Computed values

Compound & Symmetry & observed & Method & Result \\
\hline
Al₂Ag₂Y & I4/mmm & - & r2SCAN & reflectance at 450 nm 37 %; reflectance at 550 nm 48 %; reflectance at 633 nm 64 %; reflectance at 650 nm 66 % \\
Co8Si & I4/mmm & - & r2SCAN & average Bader volume of Co 10.7 Å3; average Bader volume of Si 12.2 Å3 \\
BaAl2Si2O8 & P21/c & - & r2SCAN & O 2p electron count per atom (filled states) 5.2; normalized first moment of the occupied O 2p projected density of states about the VBM -2.22 eV \\
Cs₂AgZnS₅C₅N₅ & Pmn2₁ & volume = 22.55 Å³/atom (293 K, diffraction) & r2SCAN & mean atomic volume 23 A^3/atom \\
Pt₄PdRh₃ & I4/mmm & - & r2SCAN & C_abs/V of a small sphere in water (400–700 nm) 9.2 μm²/μm³; C_abs/V of a small sphere in water (700–1350 nm) 1.9 μm²/μm³ \\
GaZn₂CuSe₄ & R3m & - & r2SCAN & real part of the dielectric constant at a wavelength of 633 nm 5.6; ε″(633 nm) 1.9 \\
ZrCoCsSe₃ & P2₁/m & - & HSE06 & calculated band gap 1.0 eV \\
Pt₅NiMg₆ & Cmmm & - & r2SCAN & density of states at the Fermi level 0.21 per eV per atom \\
MoTiZrO₆ & Pc & - & r2SCAN+U shifted to the HSE06 gap & refractive index extrapolated to infinite wavelength 2.45; high-frequency dielectric constant ε∞ 5.98; 589 nm refractive index 2.40; long-wavelength birefringence 0.138; birefringence at 589 nm 0.285; photon energy at which the direct absorption coefficient reaches 1 μm⁻¹ 1.75 eV \\
Pt₅Ni₅W₂ & C2/m & - & r2SCAN & closest Ni–Pt contact distance 2.56 Å; closest W–Ni contact distance 2.56 Å; Ni–Ni nearest-neighbor distance 2.59 Å \\
TiCuPS₅ & P1̄ & - & r2SCAN+rVV10 & B0 26 GPa \\
Ga₂ZnSc₈ & C2/m & - & r2SCAN & C46 2.5 GPa \\
PdMgCa₂Sr & P4/mmm & - & r2SCAN & reflectance at 450 nm 51 %; reflectance at 550 nm 62 %; reflectance at 633 nm 67 %; reflectance at 650 nm 66 % \\
AuSr₂Ge & P4/mmm & - & r2SCAN & 4d-projected local density of states at the Fermi level per eV per strontium atom 0.31; 5d-projected local density of states at the Fermi level per eV per gold atom 0.045; 4s-projected local density of states at the Fermi level per eV per germanium atom 0.033; 4p-projected local density of states at the Fermi level per eV per germanium atom 0.90 \\
Zn₅IrTi₆ & Cmmm & - & r2SCAN & plasma energy 2.14 eV; √⟨v_F²⟩ 2.16 ×10⁵ m/s; electrical resistivity times electron MFP 24.5 ×10⁻¹⁶ Ω m²; lowest plasma frequency ωp 1.92 eV; largest principal plasma frequency 2.47 eV; ρλ along the most favorable axis 19.3 ×10⁻¹⁶ Ω m² \\
Ba2BN2F & Pnma & - & r2SCAN & me* 0.90 m_e \\